Calculated properties

Experimentally, CuSeO3 (Pnma) has a saturation moment per atom of 0.16 μB (powder, SQUID magnetometry in 1 T). We ran PBEsol+SOC on CuSeO₃ (cupric selenite) in P1̄, No. 2 (remark: not the ground state) and found that its total magnetic moment per atom is 0.20 μB/atom. When Zr₂AuAg in Pmmm, No. 47 is calculated with PBEsol, the ρ is 10.69 g/cc, the average nearest-neighbor distance ⟨dNN⟩ is 2.949 Å, the unit-cell parameter a is 3.051 Å, the cell length b is 4.169 Å, the c is 5.952 Å and the average distance from the Ag site to its 12 nearest neighbors is 3.000 Å. When K₄Au₄Se₂TeS in Imm2, No. 44 is calculated with PBEsol, the effective mass of electrons is 0.41 mₑ. When Ta2MoW3 in Cmmm is calculated with SOGGA11, the formation energy is -0.06 eV atom⁻¹. We ran PET-OMAD-S (machine-learned potential) on RbSiH₂ in C2, No. 5 and found that its formation energy is -0.13 eV atom⁻¹. Experiment gives TiIr (P4/mmm) a volume of 15.21 Å³/atom (diffraction). When TiIr in Pnma is calculated with r2SCAN, the average volume per atom is 15.1 A^3/atom. We ran PBEsol on InGa₃Al₂P₆ in C222, No. 21 and found that its formation energy is -0.42 eV atom⁻¹. We ran rev-vdW-DF2 on Al₄PAsSb₂ in R3m, No. 160 and found that its calculated E_gap is 0.43 eV. We ran r2SCAN on Nb₂Mo₃Si in Cmmm, No. 65 and found that its density of states within about 0.4 eV of the Fermi energy is 0.701 states/eV per atom, its highest Γ-point phonon frequency of the simulation cell is 307.2 cm^-1 and its excess enthalpy over a mechanical mixture of Cmmm Nb₅Si and Cmmm Mo₅Si is -44.26 meV per atom. When hcp metallic silver in P6₃/mmc, No. 194 is calculated with EAM (force field), the min. optical phonon freq. at Γ (imag. as negative) is 78.33 cm^-1. We ran PBEsol on BaLaAgS₃ in Cmcm, No. 63 and found that its formation energy is -1.74 eV atom⁻¹. We ran HISS on GaAl₄P₂As₃ in I4̄m2, No. 119 (+1.5% [110] uniaxial strain) and found that its calculated E_gap is 2.38 eV. When TlInS in Cmcm, No. 63 (-2.4% biaxial strain parallel to (001), zero out-of-plane strain) is calculated with r2SCAN (remark: without LO-TO splitting), the highest-frequency Γ mode without LO–TO splitting is 224 cm^-1. We ran PBEsol+DMFT on Sr₂CrO₂Cl₂ in I4/mmm, No. 139 (using the Sr₂CoO₂Cl₂ cell parameters) and found that its largest lasting magnetic moment of any d shell in the paramagnetic regime is 3.841 μ_B and its instantaneous d-shell moment (maximum over sites) is 3.905 μ_B. When BaIn2Se4 in I422 is calculated with BEEF-vdW, the effective mass of electrons is 0.24 mₑ. We ran r²SCAN+rVV10 on CoAg₇ in Fmmm, No. 69 and found that its density of states within about 0.4 eV of the Fermi energy is 0.304 states/eV per atom and its maximum local spin moment is 2.051 μ_B. We ran rVV10 on CuGaAl in I4mm and found that its density of states within about 0.2 eV of the Fermi energy is 0.355 states/eV per atom, its ⟨vF⟩ is 11.74 10⁵ m/s and its E − E(F4̄3m) is 94.00 meV per atom. When Hf2Si in I4/mcm (+2% uniaxial strain along [110]) is calculated with PBEsol, the min. optical phonon freq. at Γ (imag. as negative) is 104.8 cm^-1. When Mg₅Se₂Te₃ in R3m, No. 160 is calculated with r2SCAN (remark: without LO-TO splitting), the highest-frequency Γ mode without LO–TO splitting is 314 cm^-1. When YPd2In in Fm-3m is calculated with r²SCAN-L, the average volume per atom is 19.5 A^3/atom. We ran PET-OMat-S (machine-learned potential) on Zr₅Co in P4/mmm, No. 123 (strained +4.5% in shear between [100] and [001]) (remark: without LO-TO splitting) and found that its highest-frequency Γ mode without LO–TO splitting is 189 cm^-1. We ran r2SCAN on Cu₁₀InSn in C2/m, No. 12 (ε_biax = -1.6% in the (010) plane) and found that its d_max from Sn to its first coordination shell is 2.735 Å and its ε⊥ (normal to the (010) plane) is 1.977 %. When YBiO₄ in C2/c, No. 15 is calculated with PBEsol (remark: doubtful: two programs disagree under PBEsol), the direction-averaged hole mass mh (harmonic mean) is 2.776 mₑ. When HfTiSi in P4/nmm is calculated with r²SCAN+SOC, the formation energy is -0.78 eV atom⁻¹. We ran B1WC on InClBr₂ in Cm, No. 8 and found that its calculated E_gap is 3.91 eV. We ran evGW@r²SCAN on SiBr₂Cl in C2/m, No. 12 and found that its calculated E_gap is 7.75 eV. We ran PBEsol on Pb₅SSe₂Te₂ in R3m, No. 160 and found that its calculated minimum direct energy gap is 0.378 eV. We ran HSE06 on HfPt2Ga in P63/mmc and found that its formation energy is -1.19 eV atom⁻¹. We ran AM05 on LaAlSeS in Pm (remark: doubtful) and found that its effective mass of electrons is 0.70 mₑ. We ran PET-MAD-S 1.6 (machine-learned potential) on La₃YSc₄Sb₄ in I4mm, No. 107 (strained +5.4% in shear between [001] and [100]) and found that its energy relative to the unstrained structure is 6.809 meV per atom and its shear stress σs is 1.423 GPa. When SrCaSeTe in R3m, No. 160 is calculated with PBEsol, the average volume per atom is 30.4 A^3/atom. We ran PBEsol on SrPb₅S₆ in C2/m, No. 12 and found that its average volume per atom is 25.9 A^3/atom.